First-principles data

[HSE06 hybrid DFT] V5FeC2 (Pmn21): volume = 10.3 Å³/atom
[r2SCAN meta-GGA] AgWZr (No. 129): volume = 18.7 Å³/atom
[r2SCAN meta-GGA] NiPt2W (No. 139): volume = 14.1 Å³/atom
[HSE06 hybrid DFT] SnCd3Se4 (I-42m): volume = 31.2 Å³/atom
[r2SCAN meta-GGA] As2Bi5Ga6In2Sb (No. 42): volume = 30.7 Å³/atom
[DFT (PBEsol)] ordered Ba1.5Sr0.5InGaO5 (No. 1): volume = 15.3 Å³/atom
[HSE06 hybrid DFT] BFe6In2 (No. 189): volume = 14.0 Å³/atom
[r2SCAN meta-GGA] MoO6Rh2 (No. 136): volume = 10.7 Å³/atom; vs experiment: volume = 10.68 Å³/atom (diffraction)
[Stillinger-Weber (force field)] CdHg6S5SeTe (No. 8): volume = 26.5 Å³/atom
[PET-OMAD-S (machine-learned potential)] Al8Cu (No. 139): volume = 15.5 Å³/atom
[DFT (PBEsol)] K2MgZrSe4 (P2/m): volume = 25.6 Å³/atom
[DFT (PBEsol)] AgAlCu3Ti (No. 38): volume = 13.6 Å³/atom
[PET-OMat-S (machine-learned potential)] Cu2HPS4 (P1): volume = 17.1 Å³/atom
[MEAM (force field)] Cu4Pt (No. 87): volume = 12.5 Å³/atom
[r2SCAN meta-GGA] MoTa7 (No. 166): volume = 17.7 Å³/atom
[DFT (PBEsol)] As2NbRh (No. 62): volume = 15.9 Å³/atom